Computed values

Experiment gives unstrained TiZrO4 (alloy, Pbcn) a band gap of 3.65 eV (diffuse reflectance at room temperature). DFT (PBEsol) gives TiZrO4 [P21/m] (biaxial ε∥ = +1.5%, (100) plane) a calculated energy gap of 2.74 eV. SCAN predicts that CrSi [F-43m] has a largest single-site spin moment (m_max) of 2.571 Bohr magnetons. PET-OMat-S (machine-learned potential) predicts that SnSi7C5Ge3 [Pm] (remark: without LO-TO splitting) has a maximum zone-center phonon frequency (no LO-TO splitting) of 752 1/cm. DFT (PBE) predicts that Al2GaInO6 [R3] has an atomic volume of 10.1 Å³/atom.